{"formula": "NdTe₃", "sg": "Cmcm", "case": "two-dimensional structure, 1 layer", "xc": "LDA+U", "spin polarisation of the electronic states near the Fermi level [%]": -2.96, "largest local spin magnetic moment μ_spin [μB]": 2.894}
{"formula": "Ge4SSe3", "sg": "P21/m", "case": "sheet, 2 layers", "xc": "sX-LDA", "computed bandgap energy [eV]": 1.51, "measured": "GeS0.25Se0.75 (alloy, Pnma): band gap = 1.27 eV (nanostructure, diffuse reflectance)"}